[revPBE] CTi2O6 [C2]: hole effective mass m_h* harmonically averaged over directions = 3.506 m_0
[GGA-PBE] F1 Ti1 [No. 131], at p = 10 GPa: density of states within about 0.2 eV of the Fermi energy = 0.977 states/eV per atom
[r²SCAN] Ge2 Sb1 Sc1 Te5 [No. 156], -0.75% (0001) biaxial strain: conduction-band effective mass = 0.19 m_0
[RPBE+D3] antiperovskite Ca₃SnO, under uniaxial strain of +2.25% in the [001] direction: V/N = 23.3 Å³ per atom; vs observed: unstrained Ca3SnO (Pm-3m): volume 22.59 Å³/atom (diffraction)
[PBE0] In4AlP2Sb3 [Imm2], +1% biaxial strain in the (001) plane, other dimensions held: calculated E_g = 1.09 eV
[GGA-PBE] ordered Sn₀.₅Si₀.₅O₂ [No. 3], +2% (001) biaxial strain: conduction-band effective mass = 0.54 m_0
[vdW-DF-cx] Re1 S1 Se1 [No. 160]: density of states within about 0.2 eV of the Fermi energy = 0.682 states/eV per atom, ⟨v_F⟩ = 3.564 10⁵ m/s
[GGA-PBE] As10 Fe10 Pr4 Tm1 [No. 87]: lattice parameter along the a axis = 8.956 Å, c = 10.36 Å
[PET-OMat-S+D3(BJ) (machine-learned potential)] Y2Se3, sheet: average in-plane Young's modulus of the sheet = 67.01 N/m
[GGA-PBEsol] Ge1 Mg1 S1 Se1 [No. 160]: bulk elastic modulus = 66 GPa
[PET-OMat-S (machine-learned potential)] WMoN2 [P3m1]: formation enthalpy = -0.39 eV per atom
[RPBE] Hf1 Se8 Sn3 [No. 221], at p = 8 GPa: calculated E_g = 0.00 eV
[GGA-PBE] Sr2TiZrO6 [P4/mmm], on the lattice of Sr2HfZrO6 (remark: doubtful): conduction-band effective mass = 0.74 m_0
[GLLB-SC] C2 Na2 Pd1 [No. 164], -2% (0001) biaxial strain: conduction-band effective mass = 0.30 m_0
[GGA-PBE] Si1 Ti1 Y1 [No. 129]: V/N = 20.6 Å³ per atom
[GGA-PBEsol] PtS2, sheet: ionization potential = 6.35 eV
[PET-OMat-S (machine-learned potential)] Cd1 Hg1 Te5 Zn3 [No. 8]: isotropic shear modulus μ (Hill approximation) = 18.03 GPa, E_VRH = 46.80 GPa, Hill-averaged Poisson ratio = 0.297, polycrystalline longitudinal elastic wave velocity v_l = 3.251 km/s, transverse elastic wave velocity in the polycrystal = 1.746 km/s, Debye temperature from elastic wave velocities = 182.4 K
[DFT-LDA] B4 Fe3 Mn1 [No. 6]: magnetic moment = 0.64 μB per atom
[GGA-PBE] La2Y2Lu2O9 [P3m1], +2.4% uniaxial strain along [0001]: V/N = 14.6 Å³ per atom
[PBE0@PBE] Al1 Au1 Se2, atomically thin sheet (remark: doubtful): electron affinity χ = 4.09 eV
[revPBE+D3(BJ)] wurtzite BeO, +2.4% (101̄0) biaxial strain: V/N = 7.1 Å³ per atom; vs observed: unstrained BeO (P63mc): volume 6.90 Å³/atom (diffraction)
[HSE06@PBE] Al1 B5 N6 [No. 155]: calculated E_g = 5.19 eV
[GGA-PBEsol] Cs2KYCl6 [Fm-3m]: V/N = 34.1 Å³ per atom
[AM05] MgPbHfTiO6 [F-43m]: calculated E_g^dir = 1.862 eV